{"formula": "monoclinic Rb2Al2SeS3", "sg": "Pm", "xc": "HSE06 hybrid DFT", "energy of mixing ΔE_mix (reference states: RbAlS2 and RbAlSe2, both in space group Ama2) [meV atom⁻¹]": -1.225}
{"formula": "rhombohedral Co4NiAl3 (11-20)", "sg": "R3m", "case": "d_slab = 5.2 Å", "xc": "DFT (PBEsol)", "work function [eV]": 4.37}
{"formula": "orthorhombic Nb5Bi (100)", "sg": "Cmmm", "case": "d_slab = 6.9 Å", "xc": "r2SCAN+SOC", "work function [eV]": 4.44}
{"formula": "rhombohedral Fe2Ni5 (11-20)", "sg": "R-3m", "case": "d_slab = 6.1 Å", "xc": "r2SCAN meta-GGA", "work function [eV]": 4.18}
{"formula": "tetragonal Li4Sr4BiSb3", "sg": "I4mm", "xc": "DFT (PBEsol)", "remark": "doubtful", "effective mass of electrons [m0]": 0.15}
{"formula": "WRu2Al", "sg": "Fm-3m", "case": "(110) surface, 10.7 Å film", "xc": "r2SCAN meta-GGA", "average distance from each atom to its closest neighbor [angstrom]": 2.569, "slab thickness between the outermost nuclei [angstrom]": 9.050, "minimum atomic pair distance r_min [angstrom]": 2.477}
{"formula": "Ti5MoC4Si2", "sg": "P3m1", "case": "Ge substituting for Si (next to 3 Mo and 3 Ti), 1 in 8", "xc": "r2SCAN meta-GGA", "density of states within about 0.4 eV of the Fermi energy [states/eV per atom]": 0.305}
{"formula": "tetragonal Sc3SiN (100)", "sg": "P4/mbm", "case": "d_slab = 6.0 Å", "xc": "DFT (PBEsol)", "work function [eV]": 2.67}
{"formula": "trigonal KTlAu2Te2 (11-20)", "sg": "P-3m1", "case": "d_slab = 9.3 Å", "xc": "r2SCAN meta-GGA", "electron affinity χ [eV]": 2.78}
{"formula": "orthorhombic Ca4PbGeO8", "sg": "Cmmm", "xc": "r2SCAN meta-GGA", "remark": "doubtful", "hole effective mass (harmonic mean over directions) [m0]": 1.495}
{"formula": "monoclinic BaPt4Pd8", "sg": "C2/m", "case": "Pd_i^{0}, cell size N_atoms = 26", "xc": "HSE06 hybrid DFT", "density of states within about 0.4 eV of the Fermi energy [states/eV per atom]": 0.705}
{"formula": "tetragonal Sn2TiO4", "sg": "P42/mbc", "case": "Zr_Sn, 1/8 substitution", "xc": "r2SCAN meta-GGA", "lattice parameter a [angstrom]": 8.440, "cell length c [angstrom]": 5.951, "⟨dNN⟩ (dopant site, 3-fold coordination) [angstrom]": 1.966, "atomic volume change ΔΩ/Ω0 [%]": -1.796}
{"formula": "double perovskite Ba2HoTaO6", "xc": "HSE06 hybrid DFT", "calculated VBM–CBM gap [eV]": 5.01}
{"formula": "LuScS2Br2", "case": "neutral Lu-on-Sc antisite in a sheet, 36-atom cell", "xc": "HISS", "calculated largest spacing between adjacent energy levels near the Fermi level [eV]": 3.986, "calculated energy gap between occupied and unoccupied states [eV]": 3.986}
{"formula": "Co2FeSi", "sg": "Fm-3m", "xc": "DFT (PBEsol)", "remark": "doubtful", "DOS spin polarization near EF [%]": -66.90}
{"formula": "Rh1 Ti2", "sg": "I4/mmm, No. 139", "case": "potassium replacing titanium, substituted fraction x = 1/18", "xc": "r2SCAN+SOC", "remark": "doubtful: it includes the strain energy of another functional's geometry", "substitutional energy [eV]": 5.92}
{"formula": "trigonal Pt5Se9Te", "sg": "P3m1", "case": "v_Se^{0} (site 2 of 9), cell size N_atoms = 60", "xc": "r2SCAN meta-GGA", "density of states within about 0.4 eV of the Fermi energy [states/eV per atom]": 0.253}
{"formula": "FeAsO4", "sg": "Pmn21", "case": "(100) surface, 5.8 Å film", "xc": "r2SCAN meta-GGA", "remark": "not the ground state", "maximum local spin moment [Bohr magnetons]": 4.098}
{"formula": "Sc5RhAu4", "sg": "P4/mmm", "case": "(110) surface, 7.0 Å film", "xc": "DFT-LDA", "remark": "doubtful: it includes the strain energy of another functional's geometry", "γ_surf [J/m2]": 1.56}
{"formula": "monoclinic BaTiO3 (001)", "sg": "C2/m", "case": "d_slab = 18.1 Å", "xc": "HSE06 hybrid DFT", "electron affinity χ [eV]": 2.19, "measured": "BaTiO3 (phase not stated): electron affinity 3.82 eV (conduction band minimum relative to vacuum)"}
{"formula": "Si7GeSn6", "sg": "Imm2", "case": "Bi substituting for Sn (site 6 of 6), 1 in 12", "xc": "DFT (PBEsol)", "substitutional energy [eV]": 1.00}
{"formula": "MgScS2", "sg": "R-3m", "case": "(11-20) surface, 10.8 Å film", "xc": "mBEEF", "remark": "doubtful: it includes the strain energy of another functional's geometry", "γ_surf [J/m2]": 0.97}
{"formula": "tetragonal SrCuNiP2 (100)", "sg": "I-4m2", "case": "d_slab = 8.0 Å", "xc": "r2SCAN meta-GGA", "average distance from each atom to its closest neighbor [angstrom]": 2.406, "slab thickness between the outermost nuclei [angstrom]": 6.258, "minimum atomic pair distance r_min [angstrom]": 2.178}
{"formula": "cubic Ba2CrNbO6", "sg": "Fm-3m", "xc": "HSE06 hybrid DFT", "remark": "not the ground state", "lattice parameter a [angstrom]": 8.028, "ρ_calc [g cm⁻³]": 6.619, "average distance from each atom to its closest neighbor [angstrom]": 2.163, "average distance from Ba to its 12 nearest neighbors [angstrom]": 2.838, "measured": "a = 8.055 Å (powder, Rietveld refinement)"}
{"formula": "Ca4Mg", "sg": "I4/m", "xc": "TM", "calculated VBM–CBM gap [eV]": 0.00}
{"formula": "rhombohedral RbScTe2 (11-20)", "sg": "R-3m", "case": "d_slab = 6.4 Å", "xc": "TASK", "ionisation energy [eV]": 4.02}
{"formula": "orthorhombic YNiO3 (001)", "case": "d_slab = 10.3 Å", "xc": "r2SCAN+rVV10", "calculated VBM–CBM gap [eV]": 0.00}
{"formula": "1T-TiS2", "case": "Y_Ti, 1/9 substitution", "xc": "HSE06+D3(BJ)", "calculated largest spacing between adjacent energy levels near the Fermi level [eV]": 0.788, "calculated energy gap between occupied and unoccupied states [eV]": 0.000, "measured": "undoped TiS2 (P-3m1): band gap 0.2 eV (approximate, degenerate semiconductor)"}
{"formula": "MnFeAs", "sg": "P-62m", "xc": "r2SCAN+rVV10", "density of states within about 0.2 eV of the Fermi energy [states/eV per atom]": 0.368, "DOS spin polarization near EF [%]": 39.56, "maximum local spin moment [Bohr magnetons]": 3.503, "measured": "MnFeAs (Cu2Sb type, P4/nmm): ordered moment 3.6 μB (for Mn, M(II) site, mainly Mn)"}
{"formula": "ZrTiSe2Te2", "case": "Sc_Zr in a sheet, 1/12 substitution", "xc": "DFT-LDA", "remark": "doubtful: the run may have ended in a false, metastable or unconverged electronic or spin state", "M_tot per cell [Bohr magnetons]": 0.068, "maximum local spin moment [Bohr magnetons]": 0.004}
{"formula": "orthorhombic La2Ni2Ga (100)", "sg": "Cmmm", "case": "d_slab = 5.9 Å", "xc": "r2SCAN meta-GGA", "work function [eV]": 3.28}
{"formula": "sodalite-type Ca4Al6O13", "case": "Hg_Al, 1/12 substitution", "xc": "DFT (PBEsol)", "substitutional energy [eV]": 9.40}